DFT results

Calculations on monoclinic Bi₃Sb₂Te₂ (C2/m) with PET-OMAD-S (machine-learned potential) yield a mean atomic volume of 34 A^3/atom. With PET-OMAD-S (machine-learned potential), we obtain for CuO (P42/mmc) a mean atomic volume of 11 A^3/atom. In the lab, CuO (C2/c) shows a volume of 9.85 Å³/atom (diffraction). With SevenNet-0 (machine-learned potential), we obtain for trigonal Nb₂Co₈NiAl (P3m1) a mean atomic volume of 12 A^3/atom. Calculations on Zn₂SiO₄-V (-3.6% biaxial strain parallel to (100)) with rigid-ion Morse (force field) yield a mean atomic volume of 9 A^3/atom. When unstrained Zn2SiO4 (Imma) is measured, the volume is 9.90 Å³/atom (diffraction). Calculations on tetragonal ScTiIr₂ (P4/mmm) with DFT (r2SCAN) yield a mean atomic volume of 16 A^3/atom. Calculations on orthorhombic MgGa₂Te₄ (Fmm2) with DFT (r2SCAN) yield a mean atomic volume of 32 A^3/atom. Calculations on tetragonal TaTi (P4/nmm) (-3% biaxial strain parallel to (100)) with SCAN yield a mean atomic volume of 17 A^3/atom. Calculations on tetragonal Sc₅IrIn₄ (P4/mmm) (-1% biaxial strain parallel to (001)) with MACE-MPA-0 (machine-learned potential) yield a mean atomic volume of 21 A^3/atom. Calculations on tetragonal LaNi₂Al₂ (P4/nmm) with DFT (r2SCAN) yield a mean atomic volume of 18 A^3/atom. Calculations on monoclinic TlInSn₂Bi₂ (Pm) with PET-OMat-S (machine-learned potential) yield a mean atomic volume of 30 A^3/atom. With hybrid DFT (HSE06), we obtain for tetragonal Ba₂MnPtN (P4/mmm) (at a pressure of 4 GPa) a mean atomic volume of 23 A^3/atom. With DFT-PBEsol, we obtain for tetragonal Ba₂Nb₅O₉ (P4/mmm) (+1% biaxial strain parallel to (001)) a mean atomic volume of 13 A^3/atom. Measurements on unstrained Ba2Nb5O9 (P4/mmm) find a volume of 13.29 Å³/atom (diffraction). Calculations on tetragonal Pb₂VO₄ (I4/mmm) with DFT-PBEsol yield a mean atomic volume of 13 A^3/atom. Calculations on orthorhombic Sr₂CaNP (Imma) with DFT-PBEsol yield a mean atomic volume of 23 A^3/atom. With r2SCAN+rVV10, we obtain for tetragonal CaCoGe (P4/nmm) (at a pressure of 6 GPa) a mean atomic volume of 17 A^3/atom. With EAM (force field), we obtain for rhombohedral PtCo₃Ni (R3m) (uniaxially strained by -1.5% along [010]) a mean atomic volume of 12 A^3/atom.